DFT results

[DFT-PBEsol] Al5N2P2As (R3m): volume per atom = 16 A^3/atom
[r²SCAN+rVV10] CoTeI (Pmmn), +2.4% strain applied along the [100] axis: volume per atom = 26 A^3/atom
[DFT (LDA)] CuAgHgSiTe4 (I-4): volume per atom = 29 A^3/atom
[optPBE-vdW] HfTaNi₄Si₄ (Cmmm), external pressure of 20 GPa: volume per atom = 12 A^3/atom
[rVV10] CaFe₂Si₂ (Fmmm): volume per atom = 15 A^3/atom
[optB88-vdW] Lu2SiSe (R-3m): volume per atom = 23 A^3/atom
[DFT-PBEsol] MgCd2HgS4 (Pm), -1.2% uniaxial strain along [001]: volume per atom = 24 A^3/atom
[DFT-r2SCAN] HfMoGe₄ (C2/m): volume per atom = 16 A^3/atom
[HISS] Hg₃ZnSeTe₃ (Pmm2): volume per atom = 31 A^3/atom
[PET-MAD-S 1.6+D3(BJ) (machine-learned potential)] Ga₇P₂Sb₅ (R3m): volume per atom = 26 A^3/atom
[r²SCAN+D3(BJ)] monoclinic diarsenic triselenide (P2₁/c), -3% strain applied along the [001] axis: volume per atom = 26 A^3/atom; vs observed: unstrained As2Se3 (P21/c): volume = 25.93 Å³/atom (diffraction)
[DFT (LDA)] 3R-niobium(IV) selenide: volume per atom = 20 A^3/atom; vs observed: volume = 21.62 Å³/atom (diffraction)
[SCAN+rVV10] RbLiZrF₆ (P312): volume per atom = 17 A^3/atom
[DFT-HSE06] hcp Ir (P63/mmc), +2.4% biaxial strain in the (11-20) plane: volume per atom = 14 A^3/atom; vs observed: unstrained Ir (Fm-3m): volume = 14.15 Å³/atom (diffraction)
[DFT-HSE06] Ca2ZnAuN (P4/mmm): volume per atom = 19 A^3/atom
[PET-OMat-S+D3(BJ) (machine-learned potential)] MgCd2SeSTe (Cm): volume per atom = 28 A^3/atom
[PBEsol0] cubic antiperovskite Mg₃NAs, external pressure of 2.5 GPa: volume per atom = 14 A^3/atom
[optB88-vdW] double perovskite strontium aluminum tantalate, (110) in-plane biaxial strain of +3%: volume per atom = 12 A^3/atom
[DFT (LDA)] CaSe₂ (C2/c): volume per atom = 24 A^3/atom
[DFT-r2SCAN] cubic mercury(II) telluride (F-43m), external pressure of 2 GPa: volume per atom = 34 A^3/atom; vs observed: HgTe (F-43m) at ambient pressure: volume = 33.85 Å³/atom (diffraction)
[DFT-HSE06] Cu₂MnSiSe₂Te₂ (Fmm2): volume per atom = 25 A^3/atom
[PET-OMat-S (machine-learned potential)] CsLiCdS2 (I-4m2): volume per atom = 27 A^3/atom
[DFT-r2SCAN] GaAl₃ (C2/m): volume per atom = 16 A^3/atom
[DFT-PBEsol] half-Heusler ZrCoBi: volume per atom = 19 A^3/atom